When the platinum gold zirconium oxide PtAu2ZrO5 in Pm is calculated with r²SCAN, the volume is 13.2 Å³ per atom.
We ran r²SCAN on WRe3C2 in P-6m2 and found that its volume is 11.7 Å³ per atom.
We ran r²SCAN on the yttrium boride Y5B2 in Cmmm and found that its volume is 24.6 Å³ per atom.
When Zr3SrN3S2F in Amm2 is calculated with r²SCAN, the volume is 17.4 Å³ per atom.
We ran r2SCAN+rVV10 on Sn2GeO6 in Pnma and found that its volume is 12.2 Å³ per atom.
We ran r2SCAN+U on iron(III) fluoride in C2/m and found that its volume is 10.9 Å³ per atom. Measurements on FeF3 (R-3c) find a volume of 12.98 Å³/atom (diffraction).
When TiCrCaSrO6 in C2/c is calculated with r2SCAN+U, the volume is 11.2 Å³ per atom.
We ran r²SCAN on the barium calcium palladium oxide BaCaPd2O5 in Aem2 and found that its volume is 13.5 Å³ per atom.
We ran r2SCAN+rVV10 on the bismuth magnesium oxide BiMg3O5 in P-1 and found that its volume is 11.2 Å³ per atom.
When ScCr2Zn in P4/nmm is calculated with r²SCAN, the volume is 15.9 Å³ per atom.
We ran r2SCAN+rVV10 on the calcium lanthanum zirconium selenide CaLa2ZrSe6 in Pnnm and found that its volume is 25.9 Å³ per atom.
When intermetallic Co7Pt in Fm-3m is calculated with r²SCAN, the volume is 11.6 Å³ per atom.